Simulation summary

[DFT-PBEsol] Y4Ga3AlN8 (space group P3m1): average volume per atom = 14.4 Å³ per atom
[MACE-MPA-0 (machine-learned potential)] Ge7S2Se5 (space group R-3m, no. 166): average volume per atom = 22.0 Å³ per atom
[DFT-PBE] AlGa3N2AsP (space group Cm): average volume per atom = 16.1 Å³ per atom
[DFT-PBE] ScYO3 (space group P63/mmc, no. 194): average volume per atom = 14.3 Å³ per atom
[DFT (LDA)] CdNiCl4 (space group C2/m, no. 12): average volume per atom = 20.1 Å³ per atom
[DFT-r2SCAN] CuPt-ordered InGaP2: average volume per atom = 23.0 Å³ per atom
[DFT-PBEsol] NaAgH2O2 (space group P21212, no. 18), uniaxial strain ∥ [100]: +3%: average volume per atom = 10.8 Å³ per atom
[DFT-r2SCAN] Ag2In (space group P63/mmc, no. 194): average volume per atom = 19.1 Å³ per atom
[DFT-PBEsol] CaTiO2S (space group P4/mmm, no. 123): average volume per atom = 14.5 Å³ per atom
[rev-vdW-DF2] MoC (space group F-43m): average volume per atom = 12.9 Å³ per atom
[GFN1-xTB (tight binding)] SnGe (space group I-4m2, no. 119): average volume per atom = 20.0 Å³ per atom
[DFT-PBEsol] L12 MnPd3 (space group Pm-3m, no. 221): average volume per atom = 14.3 Å³ per atom [measured: MnPd3 (I4/mmm): volume 14.83 Å³/atom (diffraction)]
[EAM (force field)] Ag3Al5 (space group Amm2), +1.5% uniaxial strain along [001]: average volume per atom = 16.7 Å³ per atom
[PET-OMAD-S (machine-learned potential)] Ca2ZnN2 (space group I4/mmm, no. 139): average volume per atom = 15.6 Å³ per atom [measured: volume 16.26 Å³/atom (diffraction)]
[DFT-r2SCAN] wolfram (W): average volume per atom = 15.9 Å³ per atom [measured: volume 15.85 Å³/atom (diffraction)]
[DFT-PBEsol] SnGeSi2O8 (space group Pm, no. 6), (001) biaxial strain, ε = -1%: average volume per atom = 9.2 Å³ per atom